Simulation summary

compound	space group	case	observed	functional	calculated electronic band gap [eV]
LaCuBeAs2	P3m1, No. 156	-	-	r2SCAN meta-GGA	0.00
SrPb(BO3)2	R-3, No. 148	-	-	HSE06 hybrid DFT	3.66
BiScO4	P2/c, No. 13	-	-	HSE06 hybrid DFT	2.63
Sr3Sn4Se7	C2, No. 5	start: r²SCAN	-	GW (G0W0@r²SCAN)	1.45
LiLa2NbO6	P21/c	-	-	DD-r²SCANH with spin-orbit coupling	5.88
RaAuSb	P63/mmc, No. 194	-	-	r²SCAN+rVV10	0.00
BaY2NiO5	P4/mbm, No. 127	-	BaY2NiO5 (Immm): band gap = 2.3 eV (photoemission and inverse photoemission)	HSE06 hybrid DFT	4.42
RbSiHSe	P21/m	-	-	HSE06 hybrid DFT	1.48
Ba4Ca2Al9	R3m, No. 160	-	-	r2SCAN meta-GGA	0.00
AlOF	Pmmn	-	-	HSE06 hybrid DFT	7.72
Mg8Os3SnH18	Pm-3m	-	-	HSE06 hybrid DFT	2.95
KNbS2	P63/mmc, No. 194	-	-	HSE06 hybrid DFT	1.16
ZnBe2O3	Cmc21, No. 36	-	-	HSE06 hybrid DFT	5.77
NbIO6	P312, No. 149	-	-	r²SCAN+D4	1.97
ZnO	-	-	band gap = 3.37 eV (wurtzite, bulk)	HSE06 hybrid DFT	2.51
Mg3BN3	P63/mmc, No. 194	-	-	HSE06 hybrid DFT	2.53